{"formula": "rhombohedral Sb", "case": "-2% biaxial strain in the (0001) plane", "measured": "unstrained Sb (A7 (Sb-I), R-3m): highest zone-centre phonon = 149.8 cm⁻¹ (300 K, Raman spectroscopy)", "xc": "PBE", "remark": "without LO-TO splitting", "highest optical phonon frequency at Γ [1/cm]": 147}
{"formula": "Zn2SeTe", "sg": "Pm", "case": "-0.75% biaxial strain in the (001) plane", "xc": "PBEsol", "electron effective mass [m₀]": 0.09}